Compound & Symmetry & System & Functional & ΔH$_f$ [eV atom⁻¹] & observed \\
\hline
Cu2Al2Te3Se & C2 & - & hybrid DFT (HSE06) & -0.58 & - \\
Bi$_7$Ga$_{16}$NbS$_{32}$ & #79 & - & r2SCANh & -0.73 & - \\
monoclinic Ga2S3 & Cc & - & DFT (r2SCAN) & -0.81 & formation enthalpy = -516 kJ/mol (298 K, thermochemical tables) \\
TiNbSbO$_6$ & #14 & - & DFT (r2SCAN) & -2.63 & - \\
Ca$_2$BiO$_2$(AsO$_4$) & #36 & - & hybrid DFT (HSE06) & -2.16 & - \\
Fe$_9$Co$_7$ & #221 & - & DFT (r2SCAN) & -0.20 & - \\
CaMg$_7$Hg$_8$Cd$_{16}$Se$_{32}$ & #111 & - & HSEsol & -0.81 & - \\
SrNiSn$_4$ & #63 & - & DFT (r2SCAN) & -0.30 & - \\
Lu$_{17}$Al$_6$OsO$_{36}$ & #1 & - & DFT (r2SCAN) & -3.54 & - \\
Cu$_3$AsS$_4$ & #31 & - & DFT (r2SCAN) & -0.28 & formation enthalpy = -172.2 kJ/mol (powder, 298 K, EMF) \\
Ba$_3$Lu$_2$O$_6$ & #139 & - & hybrid DFT (HSE06) & -3.06 & - \\
Cu$_2$CdGeTeS$_3$ & #8 & - & hybrid DFT (HSE06) & -0.45 & - \\
iron(II) titanate & #161 & - & hybrid DFT (HSE06) & -2.55 & FeTiO3 (ilmenite, R-3): formation enthalpy = -295.6 kcal/mol (298 K) \\
BaSr$_7$Ti$_{12}$O$_{32}$ & #8 & - & hybrid DFT (HSE06) & -3.23 & - \\
BaAg$_2$MnV$_2$O$_8$ & #147 & - & r2SCAN+rVV10 & -2.24 & - \\
PbSnTe$_2$ & #123 & - & HSEsol & -0.35 & - \\
Ba$_3$GeO$_5$ & #140 & - & hybrid DFT (HSE06) & -2.55 & - \\
Ra$_5$Ta$_4$O$_{15}$ & #164 & - & DFT (r2SCAN) & -3.22 & - \\
NdPdZn & #189 & - & DFT (r2SCAN) & -0.71 & - \\
MgVO$_3$ & #63 & - & r2SCAN+U & -2.75 & - \\
Y$_7$In$_3$N$_2$ & #139 & - & r2SCAN+rVV10 & -1.08 & - \\
BaNd2CoO5 & Immm & - & r2SCAN+U & -3.02 & - \\
aluminum monotelluride & #194 & treated as non-magnetic & r2SCAN+rVV10 & -0.44 & - \\
Ca8Mg8GeO4(AsO4)7F8 & C2 & - & r2SCANh & -2.72 & - \\
Hf3TaN4 & Pm-3m & - & DFT (r2SCAN) & -1.65 & - \\
KSrNb2O6 & P4/mmm & - & DFT (r2SCAN) & -2.98 & - \\
BiScS$_3$ & #62 & - & r2SCAN+rVV10 & -1.33 & - \\
HgBiSb & #156 & - & DFT (r2SCAN) & 0.05 & - \\
Y$_2$SiTe & #141 & - & DFT (r2SCAN) & -1.25 & - \\
Nb3SeS3 & P21/m & - & r2SCAN+rVV10 & -1.25 & - \\
Sc$_5$GaTe$_4$ & #87 & - & r2SCAN+rVV10 & -1.21 & - \\
potassium tellurate & #139 & - & DFT (r2SCAN) & -1.54 & - \\